{"compound": "orthorhombic BiSbO4", "space_group": "No. 65", "system": "+0.8% biaxial strain in the (001) plane", "method": "DFT-LDA", "mean electron mass [m_e]": 0.36}
{"compound": "β-SnS", "space_group": "No. 63", "system": "-1.5% biaxial strain in the (100) plane", "method": "DFT (PBEsol)", "volume [Å³/atom]": 22.5, "measured": "unstrained SnS (Pnma): volume 24.31 Å³/atom (diffraction)"}
{"compound": "MnNiInSn", "space_group": "F-43m", "method": "DFT (PBE)", "density of states within about 0.2 eV of the Fermi level [states/eV per atom]": 0.467, "mean Fermi velocity [10⁵ m/s]": 4.623, "spin polarisation near the Fermi level [%]": 15.06, "largest spin moment on one atom [μB]": 3.576}
{"compound": "Sr2TiSnO6", "space_group": "I4/m", "system": "-4.5% biaxial strain in the (100) plane, other dimensions held", "method": "MACE-MPA-0 (machine-learned potential)", "energy relative to the unstrained cell [meV/atom]": 70.61, "mean in-plane stress, positive in tension [GPa]": -21.99}
{"compound": "orthorhombic NbV2Si6", "space_group": "No. 21", "system": "at 4 GPa", "method": "DFT-LDA", "theoretical band gap [eV]": 0.00}
{"compound": "monoclinic Co2Ni", "space_group": "No. 8", "method": "EAM (force field)", "bulk modulus [GPa]": 191}
{"compound": "trigonal TaMo3S5Se3", "space_group": "No. 156", "system": "+3% biaxial strain in the (0001) plane, other dimensions held", "method": "rev-vdW-DF2", "net moment [μB/atom]": 0.03}
{"compound": "trigonal Si3C2Ge", "space_group": "No. 156", "method": "DFT (PBE)", "energy of formation [eV/atom]": 0.10}
{"compound": "tetragonal PbZrO3", "space_group": "No. 99", "system": "-2.25% biaxial strain in the (001) plane, other dimensions held", "method": "PET-MAD-S 1.6 (machine-learned potential)", "energy relative to the unstrained cell [meV/atom]": 15.84, "mean in-plane stress, positive in tension [GPa]": -8.127}
{"compound": "YSc2Al3N6", "space_group": "C2/m", "system": "+2% biaxial strain in the (001) plane, other dimensions held", "method": "DFT (PBEsol)", "hole mass (harmonic mean over directions) [m_e]": 0.461, "energy relative to the unstrained cell [meV/atom]": 12.92, "mean in-plane stress, positive in tension [GPa]": 9.627}
{"compound": "hexagonal HfMn2", "space_group": "No. 194", "method": "DFT (PBE)", "density of states within about 0.4 eV of the Fermi level [states/eV per atom]": 1.272}
{"compound": "trigonal CdZnSSe", "space_group": "No. 156", "system": "-1.5% biaxial strain in the (0001) plane", "method": "PBEsol+D3(BJ)+U", "volume [Å³/atom]": 21.8}
{"compound": "VS2", "system": "sheet, on the lattice of SnS2", "method": "DFT (PBE)", "density of states within about 0.2 eV of the Fermi level [states/eV per atom]": 1.249, "spin polarisation near the Fermi level [%]": 97.86, "largest spin moment on one atom [μB]": 1.251}
{"compound": "Ba3Cd2As4", "space_group": "C2/m", "system": "+1% biaxial strain in the (100) plane, other dimensions held", "method": "PBE+D3(BJ)", "theoretical band gap [eV]": 0.00}
{"compound": "hexagonal CrSi2", "space_group": "No. 181", "system": "-2.4% uniaxial strain along [0001]", "method": "r2SCAN meta-GGA", "mean electron mass [m_e]": 0.91, "measured": "unstrained CrSi2 (C40, P6222): electron mass 12 m_e (density-of-states)"}
{"compound": "cubic Sr2ZnMoO6", "system": "+2% uniaxial strain along [001]", "method": "DFT-LDA", "volume [Å³/atom]": 11.9, "measured": "unstrained Sr2ZnMoO6 (I4/m): volume 12.46 Å³/atom (diffraction)"}